Calculated properties

cubic Sc₆Ga₂N (Fm3̄m), (100) facet / the study of a molecule's splitting in DFT (r2SCAN, on a path from the gas that only a learned potential relaxed) (remark: on the Sc4N side of (100)) / r2SCAN E_act for surface dissociation of H₂ (gas-phase initial state): 0 eV
TaFeAs (Pnma) / r²SCAN / bulk modulus B0: 160 GPa
ThSi2-type YSi2 (I41/amd) / PBEsol, harmonic / lowest Γ-point optical phonon frequency (PBEsol, negative if imaginary): 106 cm^-1 / highest Γ-point phonon frequency without LO-TO splitting (PBEsol): 445 cm^-1 / lowest phonon frequency at cell-doubling q-points (PBEsol, negative if imaginary): 57 cm^-1 / largest imaginary phonon frequency from PBEsol (shown as negative, 0 if none): 0 cm^-1 / ω_max (PBEsol phonons): 445 cm^-1 / average phonon wavenumber in GGA-PBEsol: 220 cm^-1
monoclinic SrSiN₂ (P2₁/c) / r²SCAN / calculated direct band gap: 3.53 eV; vs measured: band gap = 4.2 eV (powder, diffuse reflectance)
V2PtC (P63/mmc), (0001) surface, sites: 2 / RPA, on RPBE's structures / RPA adsorption energy of CO: -1.89 eV
scheelite-type CaZnF₄ / r2SCAN+rVV10 / total magnetic moment per atom: 0.00 μ_B/atom
rhombohedral Al4C3 (R-3m) / r²SCAN (remark: no self-trapped carrier was found) / self-trapping energy for holes: 0.00 eV
Ba3SrSnO6 (R-3c) / r²SCAN / E_f: -2.71 eV per atom
triclinic Ag₁₆InGa₁₅Se₂₄S₈ (P1), (11̄0) facet / r²SCAN / specific surface energy: 0.42 J m-2
tetragonal ScIn₂Sn (P4/mmm) / r²SCAN / crystallographic density Dx: 7.02 g/cm³ / energy relative to competing phases: 37 meV/atom / cohesion energy: 3.35 eV per atom / Fermi-level density of states: 0.45 per eV per atom
tetragonal Si₃As₄ (I4̄2m) / r2SCAN+rVV10 / E_f: -0.06 eV per atom
MnSb2O6 (P-31m) / r2SCAN+U / shear elastic modulus: 60 GPa / Young's modulus of elasticity: 156 GPa
GeSbTe2Se (Cmc21), (150) surface / r2SCAN+rVV10 / specific surface energy: 0.31 J m-2
monoclinic Sc₂V₂O₇ (C2/m) / r2SCAN+U+rVV10 / crystallographic density Dx: 3.63 g/cm³ / energy relative to competing phases: 38 meV/atom
CaNb2N4 (Pnma), neutral N vacancy, N-rich / r²SCAN / energy of formation: 2.28 eV
orthorhombic Pr₂Co₂Al (Immm), (001) facet, spin-unpolarized / GGA-PBEsol / specific surface energy: 1.04 J m-2
hexagonal Ti₂PbC (P6₃/mmc), spin-unpolarized / r²SCAN / calculated energy gap: 0.00 eV
rutile tin dioxide, (201) facet / r²SCAN / ionization energy: 7.19 eV; vs measured: SnO2 (P42/mnm): ionisation energy = 8.6 eV
XA-type Fe₂CoSi / r²SCAN / E_form of the lowest-energy stoichiometric antisite pair: -0.11 eV
orthorhombic distrontium cuprate (Immm) / r2SCAN+U / max. atomic moment: 0.53 μ_B / magnetisation μ0M: 0.00 T / energy of the lowest non-ferromagnetic order relative to the ferromagnetic state: -175 meV per magnetic atom; vs measured: ordered moment = 0.06 μB (for Cu)
rhombohedral ordered Hg₀.₅Zn₀.₅O (R3̄m), neutral vacant O site (VO) / r²SCAN / total magnetic moment change ΔM upon vacancy formation: 0.00 μ_B
SnVO4 (Cmmm) / r2SCAN+U / calculated direct band gap: 1.27 eV / calculated fundamental gap including spin–orbit effects: 1.16 eV
VO(AsO4) (P21/c), (010) surface / G0W0 from r2SCAN, with the vacuum from r2SCAN / electron affinity χ of the lowest-energy surface from G_0W_0: 5.25 eV / ionisation energy of the most stable surface (G₀W₀): 9.63 eV
cubic BiGa₁₅N₁₆ (Im3̄m), (110) facet / r²SCAN (remark: perhaps lowered by a distortion) / specific surface energy: 1.45 J m-2
orthorhombic NaGdTiO₄ (Pbcm) / r2SCAN+U+rVV10 / bulk modulus B0: 121 GPa
orthorhombic La₂AgN (Cmcm) / r2SCANh / crystallographic density Dx: 7.27 g/cm³ / energy relative to competing phases: 32 meV/atom
orthorhombic U₃Ni₄Si₄ (Immm) / r²SCAN / total magnetic moment per atom: 0.01 μ_B/atom
hexagonal NdPt₃Cu₂ (P6/mmm) / r2SCAN, from the Fermi surface / ⟨ħω_p⟩: 4.46 eV
CrB-type strontium monosilicide / r²SCAN / bulk modulus B0: 47 GPa
cubic RaHfO₃ (Pm3̄m), (100) facet / r²SCAN / specific surface energy: 1.19 J m-2
Zn2OS (I-42d) / r²SCAN / atomic volume: 15.2 Å³ per atom
Bi2Sn2Te5 (P-3m1) / r2SCAN+rVV10 / crystallographic density Dx: 7.11 g/cm³ / energy relative to competing phases: 3 meV/atom / cohesion energy: 3.00 eV per atom